First-principles data

Within vdW-DF, MoF$_{6}$ (molybdenum hexafluoride) [Im$\bar{3}$m, no. 229] (at 6 GPa) is found to have a volume of 15 Å^3/atom. When MoF6 (Pnma) at ambient pressure is measured, the volume is 14.16 Å³/atom (diffraction).

Within HSE06, KBrF2 [R-3m] is found to have a volume of 25 Å^3/atom.

BaPbScTiO6 [F-43m] was studied in HSE06, where its volume equals 13 Å^3/atom.

NbMoSeTe$_{3}$ [P$\bar{6}$m2, no. 187] (uniaxial strain ∥ [1$\bar{1}$00]: -1.5%) was studied in BEEF-vdW, where its volume equals 26 Å^3/atom.

Ru$_{6}$CuRhAl$_{16}$ [C2/m, no. 12] ((001)-plane biaxial strain: +3%) was studied in r²SCAN, where its volume equals 14 Å^3/atom.

wurtzstannite copper zinc silicon selenide ((010)-plane biaxial strain: +1%) was studied in HSE06, where its volume equals 22 Å^3/atom.

SrLaCu$_{2}$Ge$_{12}$ [I4/mmm, no. 139] ((100)-plane biaxial strain: +1%) was studied in PET-OMat-S (machine-learned potential), where its volume equals 21 Å^3/atom.

Within r²SCAN, KLiNb$_{2}$S$_{6}$ [R3, no. 146] ((10$\bar{1}$0)-plane biaxial strain: +1%) is found to have a volume of 26 Å^3/atom.

Ni$_{12}$AlAgCu$_{2}$ [P$\bar{1}$, no. 2] was studied in MACE-MPA-0 (machine-learned potential), where its volume equals 12 Å^3/atom.

K$_{5}$AgO$_{2}$Po [P4/mmm, no. 123] was studied in PET-MAD-S 1.6 (machine-learned potential), where its volume equals 30 Å^3/atom.

TiMo$_{2}$TaS$_{8}$ [P$\bar{6}$m2, no. 187] was studied in GFN1-xTB (tight binding) (remark: doubtful: it relaxed to a cell whose proportions differ from the given one's by over 8%), where its volume equals 17 Å^3/atom.

ZrMoSe$_{4}$ [Cm, no. 8] was studied in HSE06+D3(BJ), where its volume equals 21 Å^3/atom.

Ca$_{3}$ZnO$_{4}$ [Amm2, no. 38] was studied in HSE06, where its volume equals 17 Å^3/atom.

GaB$_{3}$P$_{2}$Sb$_{2}$ [Amm2, no. 38] was studied in PBEsol, where its volume equals 16 Å^3/atom.

Mo$_{2}$CrNbN$_{4}$ [P$\bar{3}$m1, no. 164] was studied in r2SCAN+rVV10, where its volume equals 10 Å^3/atom.

Within mBEEF, FeB (iron monoboride) [P$\bar{6}$m2, no. 187] (uniaxial strain ∥ [1$\bar{1}$00]: +1.5%) is found to have a volume of 8 Å^3/atom. Experiment gives unstrained FeB (Pnma) a volume of 8.23 Å³/atom (300 K, diffraction).